According to MS2, Pt₅S₇Se₃ (space group P3m1) has a density of states N(E) averaged over approximately EF ± 0.4 eV of 0.108 states/eV per atom.
According to vdW-DF-cx, tellurium at the sulfur position in linnaeite (Co₃S₄) (12.5% Te) has a density of states N(E) averaged over approximately EF ± 0.4 eV of 0.577 states/eV per atom.
According to GGA-PBE, Ba₂TaSnO₆ (space group P4/mmm) (remark: doubtful) has a density of states N(E) averaged over approximately EF ± 0.4 eV of 0.132 states/eV per atom.
At the PBE+D3(BJ) level, a neutral molybdenum antisite on the niobium site (site 1 of 2) in Nb₂MoReS₈ (space group Pmm2) (24-atom cell) (remark: doubtful) shows a density of states N(E) averaged over approximately EF ± 0.4 eV of 0.143 states/eV per atom.
According to revPBE, a neutral P-on-Sb antisite in InGaPSb (space group R3m) (28-atom cell) has a density of states N(E) averaged over approximately EF ± 0.4 eV of 0.118 states/eV per atom.
At the GGA-PBEsol level, Co2ZrSi2 (space group Fmmm) shows a density of states N(E) averaged over approximately EF ± 0.4 eV of 0.566 states/eV per atom and a highest Gamma-point phonon wavenumber of the calculated cell of 514.4 cm⁻¹.
At the GGA-PBE level, B substituting for C in Si2CGe (space group Pmn21) (12.5% B) shows a density of states N(E) averaged over approximately EF ± 0.4 eV of 0.095 states/eV per atom.
According to SCAN, Ag₉In₂Sn (space group P3̄m1) has a density of states N(E) averaged over approximately EF ± 0.4 eV of 0.282 states/eV per atom.
At the r²SCAN level, the MnP-type NiGe(010) surface (7.0 Å film) shows a density of states N(E) averaged over approximately EF ± 0.4 eV of 0.520 states/eV per atom.
Experimentally, NiMnSb (F-43m) has an ordered moment of 3.79 μB (for Mn, at 15 K, by polarised neutron scattering). At the revPBE level, half-Heusler NiMnSb (space group F4̄3m) shows a density of states N(E) averaged over approximately EF ± 0.4 eV of 0.302 states/eV per atom, a spin polarization P close to the Fermi level of 72.32 % and a largest local magnetic moment (spin contribution) of 3.733 Bohr magnetons.
At the LDA level, Se (space group Pm-3m) shows a density of states N(E) averaged over approximately EF ± 0.4 eV of 0.512 states/eV per atom.
At the GGA-PBE level, hydrogen at the nitrogen position (next to 2 Nb and 4 Ti) in Ti₂NbVN₄ (space group Pmmm) (25% H) shows a density of states N(E) averaged over approximately EF ± 0.4 eV of 0.567 states/eV per atom.